Computed values

Crystal & Symmetry & System & Theory & Result & observed \\
\hline
orthorhombic GeSi2 & No. 44 & P = 0.5 GPa & GGA-PBEsol & theoretical E_gap 0.43 eV & - \\
CrMoO6 & Cmmm & - & PET-MAD-S 1.6 (machine-learned potential) & lowest optical phonon frequency at Γ (imaginary shown as negative) -595.7 1/cm & - \\
MgZn7Te8 & Pm & +2.4% uniaxial strain along [100], other dimensions held & GGA-PBEsol & mean nearest-neighbour (NN) spacing 2.653 Å; minimum first-shell coordination distance d_min of Mg 2.747 Å; maximum distance from Mg to its first-shell neighbors 2.782 Å & - \\
tetragonal Ba2ScTaO6 & No. 123 & - & MACE-MPA-0 (machine-learned potential) & G_Hill 90.91 GPa; isotropic Young's modulus in the Voigt–Reuss–Hill (VRH) scheme 226.2 GPa; single-crystal elastic constant C11 290.4 GPa; single-crystal elastic constant C12 90.58 GPa; single-crystal elastic constant C13 81.45 GPa; single-crystal elastic constant C33 242.5 GPa & - \\
rhombohedral Sr2BN2I & No. 166 & - & HSE06@PBE & theoretical E_gap 3.60 eV & - \\
β-SbO2 & C2/c & - & DFT-LDA & average volume per atom 12.4 A^3/atom & volume 12.66 Å³/atom (diffraction) \\
trigonal Pb4SSe2Te & No. 156 & - & HSE03 & theoretical direct band gap 1.292 eV & - \\
HfGe3O8 & Amm2 & - & HSE06 hybrid DFT & theoretical E_gap 3.52 eV & - \\
FeTaO4 & P2/c & - & HSE06 hybrid DFT & theoretical E_gap 3.30 eV & - \\
spinel nickel orthogermanate & - & ferromagnetic order & PBE0 & maximum local spin moment 1.704 μB & Ni2GeO4 (spinel, Fd-3m): ordered moment 2.2 μB (for Ni, neutron diffraction) \\
tetragonal ordered Rb0.6Na0.4Br & No. 139 & - & PET-MAD-S 1.6 (machine-learned potential) & lowest optical phonon frequency at Γ (imaginary shown as negative) -46.80 1/cm & - \\
monoclinic MgSc6HfO12 & No. 5 & - & r2SCAN meta-GGA & electron effective mass 0.78 m_e & - \\
trigonal InGa3Se3S & No. 156 & - & PBE+D3(BJ) & theoretical E_gap 0.70 eV & - \\
Ba2ZrTiO6 & P4/mmm & +1.5% biaxial strain in the (001) plane & GGA-PBE & average volume per atom 14.3 A^3/atom & - \\
2H-lead diiodide & - & (0001) plane strained biaxially by -3.6%, remaining dimensions unchanged & MS2 & hole conductivity effective mass (directional harmonic mean) 0.450 m_e & - \\
rhombohedral Ba3IrMn2O9 & No. 160 & - & GGA-PBE & net magnetization 0.07 μB/atom & - \\
cubic RuCuAl & No. 216 & - & GGA-PBE & enthalpy of formation 0.22 eV atom⁻¹ & - \\
trigonal Pb3SSe2 & No. 164 & - & GGA-PBEsol & lowest optical phonon frequency at Γ (imaginary shown as negative) -89.92 1/cm & - \\
rhombohedral Sc3BiO6 & No. 146 & - & GGA-PBEsol & a 5.499 Å; cell parameter along the c axis 14.35 Å; density 5.830 g/cc; mean nearest-neighbour (NN) spacing 2.092 Å; minimum first-shell coordination distance d_min of Sc 2.037 Å; maximum distance from Sc to its first-shell neighbors 2.198 Å & - \\
monoclinic AlBN2 & No. 8 & P = 8 GPa & rev-vdW-DF2 & maximum distance from B to its first-shell neighbors 1.524 Å; dilatation ΔV/V -8.673 % & - \\
In2AlSb2As & Imm2 & on the lattice of In2GaSb2As & HSE06 hybrid DFT & theoretical direct band gap 0.736 eV & - \\
tetragonal YPbPTe & No. 123 & - & MACE-MPA-0 (machine-learned potential) & G_Hill 25.31 GPa; isotropic Young's modulus in the Voigt–Reuss–Hill (VRH) scheme 65.70 GPa; single-crystal elastic constant C11 87.00 GPa; single-crystal elastic constant C12 50.81 GPa; single-crystal elastic constant C13 20.78 GPa; single-crystal elastic constant C33 129.8 GPa & - \\
trigonal MgCdHgSe3 & No. 156 & - & HSE06@PBE & theoretical direct band gap 1.050 eV & - \\
In3P2As & Cc & -1% uniaxial strain along [001] & GGA-PBEsol & maximum distance from In to its first-shell neighbors 2.625 Å; mean strain normal to the load axis 0.289 % & - \\